[r2SCAN] tetragonal F6Mg2NaTl (P4/mmm): in-plane (ab) hole effective mass = 0.92 m0
[r2SCAN+U] monoclinic MnO16P4Sn3 (Pm): absolute local spin moment on Mn including SOC = 4.22 μB
[r2SCAN+rVV10] triclinic C8H5F3N2O (P-1): average volume per atom = 9.8 Å³ per atom [experiment: volume 10.94 Å³/atom (295 K, diffraction)]
[r2SCAN] hexagonal Ge3O9TiTl2 (P6_3/m): electron effective mass in the ab plane = 2.1 m0, me* along c = 0.60 m0
[HSE06] trigonal Ba3Fe2O9Zn (P-3m1): theoretical Eg (one spin channel) = 2.46 eV
[r2SCAN+rVV10] rhombohedral NSr2 (R-3m): magnitude of CQ(N) = 0.407 MHz, highest-frequency N NQR line = 0.305 MHz
[r2SCAN] rhombohedral Co9La2Sc (R-3m): Vzz at the La nucleus = -10.7 ×10²¹ V/m², η of the EFG at La = 0.00, magnitude of CQ(La) = 53.2 MHz, highest-frequency La NQR line = 11.4 MHz, Vzz at the Sc nucleus = 3.87 ×10²¹ V/m², η of the EFG at Sc = 0.00
[r2SCAN+U+rVV10] MnSn2O2Br2 (C2/m): in-plane me* = 0.31 m0, electron DOS effective mass = 0.78 m0, conduction band effective density of states Nc at 300 K = 1.7e+19 per cm³, E(next same-spin CB) − E(lowest CB) = 0.26 eV, hole eff. mass = 1.5 m0, effective mass of holes within the layers = 1.4 m0
[r2SCAN] tetragonal Ga5MnSc2 (I4/mmm): relative change in magnetic moment per unit volumetric strain, (dM/M)/(dV/V) = 0.40, bulk modulus under hydrostatic loading = 86.4 GPa
[r2SCAN] tetragonal CuIrNSr2 (P4/mmm): first-neighbor distance r(Ir–N) = 1.88 angstrom, first-neighbor distance r(Sr–N) = 2.69 angstrom, first-neighbor distance r(Sr–Cu) = 3.28 angstrom
[r2SCAN] BaAuF4 (I4/mcm): magnetic moment per atom = 0.00 Bohr magnetons per atom
[r2SCAN+U] orthorhombic Cu2F8Mn (Fmm2): formation energy relative to the convex hull = 99 meV/atom, theoretical density = 4.63 g cm⁻³
[r2SCAN+U+rVV10] monoclinic Cl5FeW (C2/c): in-plane me* = 44 m0, electron DOS effective mass = 18 m0, conduction band effective density of states Nc at 300 K = 1.9e+21 per cm³, E(next same-spin CB) − E(lowest CB) = 0.00 eV, energy separation to the opposite-spin conduction band minimum = 0.01 eV, hole eff. mass = 4.0 m0
[r2SCAN] monoclinic Li3O6Rh2Tl (C2/m): effective electron mass in the b direction = 0.81 m0, effective mass mn* for electrons 9° away from [101] = 0.94 m0, effective mass mn* for electrons 13° away from [10−1] = 1.1 m0
[r2SCAN] Zr2Cu2Sn (Cmmm): R(450 nm) = 51 %, R(550 nm) = 51 %, R(633 nm) = 54 %, R(650 nm) = 54 %
[r2SCAN] cubic GeMgPdRh (F-43m): imaginary dielectric function ε2 (interband only) at 0.5 eV = 60, imaginary dielectric function ε2 (interband only) at 0.75 eV = 25, imaginary dielectric function ε2 (interband only) at 1 eV = 12, imaginary dielectric function ε2 (interband only) at 1.25 eV = 9.3, imaginary dielectric function ε2 (interband only) at 1.5 eV = 8.9, imaginary dielectric function ε2 (interband only) at 2 eV = 8.1